HSE06 run on bixbyite yttrium oxide, N_O–Si_Y pair finished: transition level above valence band (+4/+3) = 1.65 eV, transition level below conduction band (+4/+3) = 4.00 eV, transition level above valence band (+3/+2) = 1.96 eV, transition level below conduction band (+3/+2) = 3.70 eV, transition level above valence band (+2/+1) = 2.03 eV, transition level below conduction band (+2/+1) = 3.63 eV
r2SCAN run on tricalcium disilicate (Ca₃Si₂O₇) (#14) finished: volume = 13.4 Å³/atom [expt.: volume = 13.35 Å³/atom (diffraction)]
r2SCAN with HSE06 band edges run on CdSiAsP (Cc), As on Si's site finished: transition level above valence band (+1/0) = 1.15 eV, transition level below conduction band (+1/0) = 0.67 eV, transition level above valence band (0/-1) = 1.49 eV, transition level below conduction band (0/-1) = 0.33 eV
r2SCAN run on EuAl₂ (#227), (100) surface, a half layer of Al termination above Eu finished: work function = 3.11 eV
r2SCAN with HSE06 band edges run on strontium nitride fluoride (Sr₂NF) (#227), point defect Vac_Sr, growth conditions giving the lowest defect formation energy finished: formation energy with Fermi level at valence band top (charge +4) = -0.21 eV, formation energy with Fermi level at valence band top (charge +3) = 0.39 eV, formation energy with Fermi level at valence band top (charge +2) = 1.22 eV, formation energy with Fermi level at valence band top (charge +1) = 2.10 eV, formation energy with Fermi level at valence band top (charge 0) = 4.14 eV, formation energy with Fermi level at valence band top (charge -1) = 4.42 eV
r2SCAN run on YMgCu4 (F-43m), dilute In solute (remark: it replaces Mg) finished: heat of solution at saturation = 0.05 eV, change of volume = 0.7 Å³ per solute atom
r2SCAN run on (ScₓGd₁₋ₓ)₂O₃ (x = 0.125) (#206), randomly mixed alloy finished: volume = 15.2 Å³/atom
r2SCAN+rVV10 run on Y3As2Te (P-3m1), (10-12) surface, ending in Y over YAs2Te finished: tensile surface stress averaged over directions = 1.3 N/m